Simulation summary

AM05 gives ordered Hg<sub>0.6</sub>Zn<sub>0.4</sub>S<sub>0.4</sub>Te<sub>0.6</sub> (space group #44) a cell volume per atom of 28.2 Å³/atom.
DFT (PBEsol) predicts that Al<sub>7</sub>CoTa<sub>2</sub>Ti<sub>2</sub> (space group #44) (biaxial ε<sub>∥</sub> = -0.5%, (001) plane) has a cell volume per atom of 15.0 Å³/atom.
MACE-MPA-0 (machine-learned potential) gives Zn<sub>2</sub>PdMg<sub>4</sub> (space group #166) a cell volume per atom of 18.8 Å³/atom.
DFT (PBEsol) predicts that AgNiCo<sub>3</sub>Nb (space group #160) (at 6 gigapascals) has a cell volume per atom of 11.9 Å³/atom.
HSE06 hybrid DFT gives ordered GeTe<sub>0.75</sub>Se<sub>0.25</sub> (space group #221) a cell volume per atom of 25.5 Å³/atom.
HSE06+D3 predicts that Ga<sub>2</sub>In<sub>4</sub>Se<sub>5</sub>S (space group #156) (uniaxially strained by +2.4% along [1-100]) has a cell volume per atom of 28.1 Å³/atom.
r2SCAN+D3(BJ) predicts that FeCl<sub>2</sub>F<sub>6</sub> (space group #148) (remark: doubtful) has a cell volume per atom of 14.7 Å³/atom.
r2SCAN meta-GGA gives Sn<sub>4</sub>Cu<sub>2</sub>Ni (space group #166) (biaxial ε<sub>∥</sub> = -4.5%, (0001) plane) a cell volume per atom of 18.6 Å³/atom.
PET-OMat-S (machine-learned potential) predicts that Hf4NbWN6 (space group Amm2) has a cell volume per atom of 11.3 Å³/atom.
r2SCAN+D3(BJ) gives C<sub>4</sub>F<sub>4</sub>S<sub>3</sub> (space group #2) a cell volume per atom of 15.8 Å³/atom.
HSE06 hybrid DFT predicts that Ni<sub>2</sub>B<sub>3</sub> (space group #194) has a cell volume per atom of 8.2 Å³/atom.
MACE-MPA-0 (machine-learned potential) predicts that Au4Cu3Zn (space group I4/mmm) has a cell volume per atom of 15.3 Å³/atom.
rev-vdW-DF2 gives ZrHf<sub>2</sub>Se<sub>5</sub>Te (space group #156) a cell volume per atom of 25.7 Å³/atom.
HSE12s gives ZnIn<sub>5</sub> (space group #51) a cell volume per atom of 25.2 Å³/atom.
HSE06+D3 predicts that C<sub>16</sub>H<sub>10</sub>ZnN<sub>4</sub>O<sub>2</sub> (space group #2) has a cell volume per atom of 10.0 Å³/atom.
r2SCAN meta-GGA predicts that ordered Ba<sub>0.75</sub>Sr<sub>0.25</sub>NiO<sub>2</sub> (space group #44) (uniaxially strained by -1% along [001]) has a cell volume per atom of 15.2 Å³/atom.
PET-OMAD-S (machine-learned potential) gives HfN (space group #194) a cell volume per atom of 11.3 Å³/atom. In the lab, HfN (Fm-3m) shows a volume of 11.53 Å³/atom (diffraction).
r2SCAN meta-GGA gives Zn<sub>2</sub>HgTe<sub>3</sub> (space group #9) a cell volume per atom of 30.7 Å³/atom.
rev-vdW-DF2 gives SiI<sub>3</sub>At (space group #31) (at 6 gigapascals) a cell volume per atom of 32.0 Å³/atom.
r2SCAN meta-GGA predicts that PdCo<sub>3</sub>Te<sub>8</sub> (space group #12) (uniaxially strained by +1.6% along [010]) has a cell volume per atom of 23.9 Å³/atom.
DFT (PBEsol) predicts that antifluorite Mg<sub>2</sub>Ge has a cell volume per atom of 21.4 Å³/atom.
r2SCAN meta-GGA predicts that CuGdMg<sub>2</sub> (space group #139) has a cell volume per atom of 20.6 Å³/atom.
r2SCAN+D3(BJ) predicts that Xe (space group #229) (at 3 gigapascals) has a cell volume per atom of 44.7 Å³/atom.
r2SCAN+D3(BJ) gives ReMoS<sub>4</sub> (space group #164) a cell volume per atom of 17.8 Å³/atom.
HSE06 hybrid DFT predicts that Zr<sub>4</sub>B<sub>2</sub>SbS (space group #187) has a cell volume per atom of 17.5 Å³/atom.
SevenNet-l3i5 (machine-learned potential) predicts that YMg<sub>4</sub>Na<sub>3</sub> (space group #123) has a cell volume per atom of 28.4 Å³/atom.
DFT-LDA predicts that CoPtSr<sub>2</sub>Si<sub>2</sub> (space group #115) (biaxial ε<sub>∥</sub> = +1.6%, (001) plane) has a cell volume per atom of 22.0 Å³/atom.
PET-OMat-S (machine-learned potential) predicts that PtTbAs (space group #216) has a cell volume per atom of 22.3 Å³/atom.
DFT (PBEsol) gives Ga<sub>3</sub>PAsSb (space group #156) a cell volume per atom of 23.7 Å³/atom.
DFT (PBEsol) predicts that V2MoAl (space group P42/mmc) (-0.5% uniaxial strain along [110]) has a cell volume per atom of 14.0 Å³/atom.
rVV10 predicts that CH3Cl3Sn (space group Pnma) has a cell volume per atom of 19.1 Å³/atom. Measurements on it find a volume of 20.38 Å³/atom (293 K, diffraction).
DFT (PBEsol) predicts that BiMnKCl<sub>6</sub> (space group #149) (collinear AFM, moments changing sign from one (10-11) plane to the next) has a cell volume per atom of 29.9 Å³/atom.